When Mo$_3$CrN$_4$ (P$\bar{6}$m2) (+0.8% biaxial strain in the (0001) plane) is calculated with PBE, the volume is 9.7 Å³ per atom.
We ran PBEsol on SnC3O8 (C2) and found that its volume is 9.4 Å³ per atom.
When LuSBr (Pmmn) is calculated with vdW-DF-cx, the volume is 26.8 Å³ per atom.
In the lab, Zr0.5Ti0.5Se2 (P2/m) shows a volume of 23.13 Å³/atom (diffraction). We ran PBE on ordered Zr$_{0.5}$Ti$_{0.5}$Se$_2$ (Pmmn) and found that its volume is 28.7 Å³ per atom.
When ZrMoPt4Si6 (Pm) (-0.75% uniaxial strain along [001]) is calculated with PBEsol, the volume is 15.2 Å³ per atom.
We ran PET-OMat-S+D3(BJ) (machine-learned potential) on W4S3Se5 (Cm) (+1.5% uniaxial strain along [010]) and found that its volume is 19.2 Å³ per atom.
When NbMoAs4 (Cm) is calculated with r2SCAN, the volume is 17.6 Å³ per atom.
We ran PBEsol on BaSrHfSnO$_6$ (Pmmm) and found that its volume is 13.9 Å³ per atom.
When CsCl-type lithium auride is calculated with PBEsol, the volume is 14.3 Å³ per atom.
We ran PET-OMat-S (machine-learned potential) on ordered Zr$_{0.5}$Ti$_{0.5}$Si$_2$ (F222) (-2.4% uniaxial strain along [100]) and found that its volume is 15.3 Å³ per atom.
In experiments on SnO (P4/nmm), the volume is 17.46 Å³/atom (diffraction). When α-tin(II) oxide is calculated with PBE+D3(BJ), the volume is 17.5 Å³ per atom.
When CuPb4Se4S4 (R3m) (+2.4% biaxial strain in the (0001) plane) is calculated with PBE, the volume is 28.4 Å³ per atom.